Q: What does r²SCAN give for Si$_{7}$C (I$\bar{4}$2m) (at 10 GPa)?
A: The volumetric strain is -7.079 %.

Q: What does DD-PBE0 give for Pb$_{2}$GaNbO$_{6}$ (P4/mmm)?
A: The calculated E$_{g}$ is 2.2 eV.

Q: What does r²SCAN give for orthorhombic MgSiN$_{2}$ (remark: without LO-TO splitting)?
A: The ω$_{max}$(Γ) is 968 cm^-1.
In experiments on it, the highest zone-centre phonon is 1026 cm⁻¹ (wurtzite-derived orthorhombic, powder, Raman).

Task: estimate the HSE12s result for Zn$_{2}$Si (Fm$\bar{3}$m) (+2% biaxial strain in the (001) plane) (remark: without LO-TO splitting).
Answer: ω$_{max}$(Γ) 220 cm^-1

Q: What does HSE06 give for WMo2Ta (P4/mmm)?
A: The calculated E$_{g}$ is 0.0 eV.

Task: estimate the PBEsol result for B2 LuZn (remark: without LO-TO splitting).
Answer: ω$_{max}$(Γ) 144 cm^-1

Task: estimate the PBEsol+U+D3(BJ)-ATM result for ZnGa2Te2Se2 (C2).
Answer: v$_{t}$ (polycrystal) 2.084 km/s and elastic-constant Debye temperature T$_{D}$ 233.9 K

Q: What does PBEsol give for La$_{2}$GaZn$_{2}$Ge (P$\bar{6}$m2)?
A: The DOS near E$_{F}$ (about ±0.2 eV) is 1.012 states/eV per atom, the shear modulus (VRH average) is 41.05 GPa, the aggregate Young's modulus Y (VRH) is 103.2 GPa, the elastic constant C$_{11}$ is 139.4 GPa, the elastic constant C$_{12}$ is 49.96 GPa and the elastic constant C$_{13}$ is 49.12 GPa.

Task: estimate the DD-PBE0+SOC result for LiAgGa$_{2}$Se$_{4}$ (I$\bar{4}$2m) (on the lattice of LiAgGa2S4).
Answer: calculated E$_{g}$ 2.2 eV
Experimentally, unstrained Li0.5Ag0.5GaSe2 (alloy, I-42d) has a band gap of 2.2 eV.

Task: estimate the LDA result for MoVSi (P4/nmm) (remark: doubtful: it includes the strain energy of another functional's geometry).
Answer: E$_{form}$ -0.4 eV atom⁻¹

Q: What does r²SCAN give for Pd2NiIn4 (R-3m)?
A: The DOS near E$_{F}$ (about ±0.2 eV) is 0.488 states/eV per atom.

Task: estimate the HSE06 result for MgMnTeO6 (P312) (remark: not the ground state; without LO-TO splitting).
Answer: ω$_{max}$(Γ) 725 cm^-1

Q: What does r²SCAN give for delafossite LaCuO$_{2}$ (R$\bar{3}$m) (+2.4% biaxial strain in the (0001) plane)?
A: The E$_{strained}$ − E$_{unstrained}$ is 10.75 meV atom⁻¹ and the average in-plane stress (tensile positive) is 3.863 GPa.

Task: estimate the LDA result for Mg$_{2}$PdSi$_{2}$ (P4/mbm).
Answer: DOS near E$_{F}$ (about ±0.2 eV) 0.357 states/eV per atom

Task: estimate the PBEsol result for Cd$_{2}$SnPbGe$_{2}$P$_{2}$As$_{2}$ (P1) (remark: without LO-TO splitting).
Answer: ω$_{max}$(Γ) 317 cm^-1

Q: What does r²SCAN give for TlGa$_{2}$AlAs$_{4}$ (I$\bar{4}$2m)?
A: The E$_{form}$ is -0.4 eV atom⁻¹.